WC predicts that an isolated sheet of BN has an average in-plane Young's modulus of the sheet of 274.5 N/m.
PBE+D3(BJ) gives HfTaS2Se2 (Pm) (+3% biaxial strain in the (100) plane) a d_max from Se to its first coordination shell of 2.688 angstrom and an εzz (z normal to the (100) plane) of -1.176 %.
PET-MAD-S 1.6 (machine-learned potential) gives fluorite-type CoSi₂ (Fm-3m) (biaxially strained by +1.6% in the (110) plane, cell otherwise fixed) an energy difference ΔE with respect to the unstrained lattice of 7.043 meV per atom and an average in-plane stress (σxx + σyy)/2 (tensile > 0) of 5.479 GPa.
DFT (PBE) predicts that A15 GaV₃ has a computed Eg of 0.00 eV. In experiments on GaV3 (Pm-3n), the band gap is 0 eV (a metal, no gap).
DFT-LDA predicts that RuCo (R-3m) (remark: not the ground state; doubtful) has a net magnetic moment μ of 0.22 μB per atom.
DFT-LDA predicts that Sb4S3Te3 (Immm) (at 4 GPa) has a unit-cell parameter a of 3.635 angstrom, a b of 5.820 angstrom, a unit-cell edge length c of 22.70 angstrom, a mass density of 6.679 g/cm3, an average nearest-neighbour interatomic distance of 2.786 angstrom and a minimum distance from Sb to its nearest neighbors of 2.691 angstrom.
DFT (PBEsol) gives SnHfSr₂O₆ (P4/mmm) (pressurized to 6 GPa) a cell volume per atom of 13.1 A^3/atom.
SevenNet-l3i5 (machine-learned potential) predicts that Ta (Im-3m) has a bulk elastic modulus of 197 GPa. When Ta (Im-3m) is measured, the bulk modulus is 196.3 GPa.
DFT (PBE) predicts that TiPbO₃ (R3m) (constrained to the BaTiO₃ lattice) has a stiffness matrix element C11 of 177.9 GPa, a stiffness matrix element C12 of 52.65 GPa, a stiffness matrix element C13 of 12.47 GPa, a stiffness matrix element C33 of 123.6 GPa and a stiffness matrix element C44 of -69.24 GPa.
LDA+U predicts that an isolated sheet of NiClI (-1.2% equibiaxial in-plane strain) (remark: doubtful) has a maximum atom-resolved spin moment of 1.518 μB.
HSEsol gives SnTiSr₂O₆ (Fm-3m) a computed smallest direct gap of 4.676 eV.
MACE-MPA-0 (machine-learned potential) gives Sn₃Se₂ (P2₁/m) (remark: doubtful: it relaxed to a cell whose proportions differ from the given one's by over 8%) a cell volume per atom of 30.1 A^3/atom.
DFT (PBE) predicts that In₃PAsSb (Imm2) has a G_VRH of 24.00 GPa, an isotropic Young's modulus in the Voigt–Reuss–Hill (VRH) scheme of 61.48 GPa, a Hill-averaged Poisson ratio of 0.281, a theoretical Vickers hardness (Hv, empirical model) of 3.624 GPa, a polycrystalline longitudinal elastic wave velocity vl of 3.905 km/s and a transverse sound velocity vt of the polycrystalline aggregate of 2.157 km/s.
r2SCAN meta-GGA predicts that In₂CuLiS₄ (I-4) has an E_form of -0.90 eV/atom.
GW (G0W0@PBE) predicts that SnPtS4 (P2/m) (-1% biaxial strain in the (100) plane) has a computed smallest direct gap of 1.878 eV.
DFT (PBEsol) gives NaCl (P6₃mc) (constrained to the AgCl lattice) a stiffness matrix element C11 of 32.08 GPa, a stiffness matrix element C12 of 37.17 GPa, a stiffness matrix element C13 of 35.33 GPa, a stiffness matrix element C33 of 20.88 GPa and a stiffness matrix element C44 of 0.23 GPa.